First-principles data

Task: estimate the DFT-r2SCAN result for the (100) surface of CdHgS2 (space group Pna21, orthorhombic) (3.6 Å thick film).
Answer: ionization energy 5.74 eV

Q: What does r2SCAN+rVV10 give for Zr3TiFe4H4 (space group Fmm2) (remark: doubtful)?
A: The formation energy is -0.24 eV/atom.

Q: What does DFT-PBEsol give for a (0001) film of Pt2Cu (about 13 Å thick, with Ni for the outermost Pt)?
A: The mean nearest-neighbour (NN) spacing is 2.502 Å, the thickness between the outermost atoms is 10.42 Å and the dNN between a substituted site and the rest of the film is 2.435 Å.

Q: What does DFT-HSE06 give for a Si_Al^{0} center in YAlSi (space group P31m, trigonal) (54-atom supercell, referenced to the pure elements) (remark: doubtful: it includes the strain energy of another functional's geometry)?
A: The defect formation energy is 0.68 eV.

Task: estimate the DFT (LDA) result for a Vac_Ga^{0} center in FeCoGaSi (space group F-43m, cubic) (32-atom simulation cell).
Answer: electronic density of states near the Fermi level (within about 0.4 eV) 0.449 states/eV per atom

Q: What does MACE-MPA-0 (machine-learned potential) give for BaCa3Se4 (space group P4/mmm) (remark: without LO-TO splitting)?
A: The ω_max(Γ) is 207 1/cm.

Task: estimate the DFT-HSE06 result for an In_Ga center in Ba3Ga2Al3 (space group P63/mmc, hexagonal) (substituted fraction x = 1/8).
Answer: energy of substitution 0.07 eV

Task: estimate the DFT-r2SCAN result for Mg2Er (space group P63/mmc).
Answer: average volume per atom 25.9 A^3/atom
As measured, Mg2Er (P63/mmc) has a volume of 25.20 Å³/atom (diffraction).